Simulation summary

Q: What does DFT-HSE06 give for AgCuCdSnSeS<sub>3</sub> [P1]?
A: The computed band gap is 1.1 eV.

Q: What does DFT-PBEsol give for ordered MgSe<sub>0.5</sub>Te<sub>0.5</sub> [R-3m] ((0001) plane strained biaxially by -0.8%)?
A: The energy relative to the unstrained cell is 1.353 meV/atom and the mean in-plane stress, positive in tension is -0.961 GPa.

Q: What does PET-OMAD-S (machine-learned potential) give for CaPdZnGa [R3m] (remark: without LO-TO splitting)?
A: The highest zone-center phonon frequency is 213 cm-1.

Task: estimate the AM05 result for zinc-blende boron nitride.
Answer: volume 6 Å³/atom
Experiment gives it a volume of 5.91 Å³/atom (diffraction).

Task: estimate the TASK result for SnHgSe<sub>2</sub> [P6<sub>3</sub>mc].
Answer: mean electron effective mass 0.25 m_e

Q: What does rev-vdW-DF2+SOC give for L12 Co<sub>3</sub>Pt?
A: The net magnetic moment is 1.3 μB/atom.

Task: estimate the DFT-r2SCAN result for LuBiO<sub>2</sub>S [P3m1].
Answer: formation energy -2.2 eV/atom

Q: What does PET-OMat-S (machine-learned potential) give for Mg2AlSi [Amm2]?
A: The lowest optical phonon at the zone centre (negative if imaginary) is 138.9 cm⁻¹.

Q: What does BEEF-vdW give for Li2MgZnSb2 [P-4m2]?
A: The mean electron effective mass is 0.09 m_e.

Task: estimate the SevenNet-l3i5 (machine-learned potential) result for YAgTe<sub>2</sub> [Pmm2].
Answer: formation energy -0.8 eV/atom

Task: estimate the SevenNet-l3i5 (machine-learned potential) result for Rb5HBr3F [Cm].
Answer: volume 38 Å³/atom

Task: estimate the PBEsol0 result for BaCdBiF [P4/nmm] (on the lattice of BaMgBiF).
Answer: computed band gap 1.5 eV

Task: estimate the SevenNet-0 (machine-learned potential) result for Sr3AsP [Pmmn].
Answer: volume 33 Å³/atom

Task: estimate the PET-OMat-S (machine-learned potential) result for Ba<sub>4</sub>Mg<sub>2</sub>AgAuSn<sub>4</sub> [Imm2].
Answer: lowest optical phonon at the zone centre (negative if imaginary) 37.25 cm⁻¹

Task: estimate the rVV10 result for Zr<sub>2</sub>PtS<sub>4</sub>Se<sub>2</sub> [P3m1].
Answer: volume 23 Å³/atom

Task: estimate the DFT (LDA) result for MgY2F8 [C2/m].
Answer: volume 12 Å³/atom